Calculated properties

- rhombohedral C2 Ta3 (space group #167): GGA-PBEsol density of electronic states g(E) within roughly 0.2 eV on either side of the Fermi level 0.472 states/eV per atom, GH 153.9 GPa, Hill-averaged Young's modulus 394.2 GPa, elastic modulus C11 497.4 GPa, elastic modulus C12 188.8 GPa, elastic modulus C13 206.9 GPa
- SnCuGe (space group F-43m): r2SCAN meta-GGA (remark: doubtful) density of electronic states g(E) within roughly 0.2 eV on either side of the Fermi level 0.456 states/eV per atom, mean carrier speed at the Fermi energy 10.52 10⁵ m/s
- tetragonal Fe1 Rh2 Ta1 (space group #123), on the lattice of TaRuRh2: r2SCAN meta-GGA density of electronic states g(E) within roughly 0.2 eV on either side of the Fermi level 0.551 states/eV per atom, mean carrier speed at the Fermi energy 4.398 10⁵ m/s, spin polarization near the Fermi level -52.50 %, maximum site-projected spin moment 2.779 Bohr magnetons
- rhombohedral Ca1 P1 Y2 (space group #166): GGA-PBEsol density of electronic states g(E) within roughly 0.2 eV on either side of the Fermi level 1.093 states/eV per atom, mean carrier speed at the Fermi energy 2.118 10⁵ m/s, GH 18.14 GPa, Hill-averaged Young's modulus 46.79 GPa, elastic modulus C11 74.51 GPa, elastic modulus C12 18.59 GPa
- D019 Fe₃Sn (space group #194), +3.6% shear strain between [11-20] and [0001]: HSE06 hybrid DFT density of electronic states g(E) within roughly 0.2 eV on either side of the Fermi level 0.297 states/eV per atom, spin polarization near the Fermi level -19.28 %, maximum site-projected spin moment 3.081 Bohr magnetons, energy difference ΔE with respect to the unstrained lattice 1.655 meV/atom, τ 1.248 GPa [observed: unstrained Fe3Sn (P63/mmc): ordered moment = 2.27 μB (single crystal, for Fe, 2 K, SQUID saturation magnetisation per Fe)]
- tetragonal Ag3 Zn4 (space group #139): HSE06 hybrid DFT density of electronic states g(E) within roughly 0.2 eV on either side of the Fermi level 0.221 states/eV per atom
- tetragonal Si1 Zr2 (space group #140): GGA-PBEsol density of electronic states g(E) within roughly 0.2 eV on either side of the Fermi level 0.544 states/eV per atom, direction-averaged Drude plasma frequency 3.544 eV, basal-plane Drude plasma energy ħω_p 2.858 eV, bare c-axis plasma frequency ωp,c 4.620 eV, ρ × λ (directional average) 18.72 10⁻¹⁶ Ω m², ρλ perpendicular to the c-axis 26.11 10⁻¹⁶ Ω m²
- hexagonal C2 In1 S1 Ti4 (space group #187): DFT-LDA density of electronic states g(E) within roughly 0.2 eV on either side of the Fermi level 0.292 states/eV per atom
- tetragonal Ba1 Rh2 Sb2 (space group #139): r2SCAN meta-GGA density of electronic states g(E) within roughly 0.2 eV on either side of the Fermi level 0.778 states/eV per atom
- monoclinic C1 Si3 (space group #12), +1.5% biaxial strain in the (001) plane: r2SCAN meta-GGA density of electronic states g(E) within roughly 0.2 eV on either side of the Fermi level 0.185 states/eV per atom
- monoclinic Ge4 Si1 Sn3 (space group #8), +3% uniaxial strain along [001], other dimensions held: HSE06 hybrid DFT density of electronic states g(E) within roughly 0.2 eV on either side of the Fermi level 0.034 states/eV per atom, energy difference ΔE with respect to the unstrained lattice 7.727 meV/atom, uniaxial stress (+ tensile, − compressive) 3.026 GPa
- tetragonal Mg1 Sc2 Zn1 (space group #123), on the lattice of Sc2AgZn: GGA-PBEsol density of electronic states g(E) within roughly 0.2 eV on either side of the Fermi level 1.087 states/eV per atom, mean carrier speed at the Fermi energy 2.138 10⁵ m/s, direction-averaged Drude plasma frequency 3.444 eV, basal-plane Drude plasma energy ħω_p 3.486 eV, bare c-axis plasma frequency ωp,c 3.358 eV, ρ × λ (directional average) 11.64 10⁻¹⁶ Ω m²
- hexagonal C2 Mo1 Y1 (space group #194): SG4 density of electronic states g(E) within roughly 0.2 eV on either side of the Fermi level 0.403 states/eV per atom
- tetragonal Al1 Fe1 Mn2 (space group #123), on the lattice of Mn2FeGa: AM05 density of electronic states g(E) within roughly 0.2 eV on either side of the Fermi level 0.830 states/eV per atom, mean carrier speed at the Fermi energy 2.511 10⁵ m/s, spin polarization near the Fermi level 8.52 %, maximum site-projected spin moment 1.838 Bohr magnetons
- trigonal N2 Ta1 W1 (space group #156), on the lattice of WMoN2: HSE06 hybrid DFT density of electronic states g(E) within roughly 0.2 eV on either side of the Fermi level 0.605 states/eV per atom, mean carrier speed at the Fermi energy 3.219 10⁵ m/s
- rhombohedral Sb3 Se2 (space group #166): DFT-LDA density of electronic states g(E) within roughly 0.2 eV on either side of the Fermi level 0.620 states/eV per atom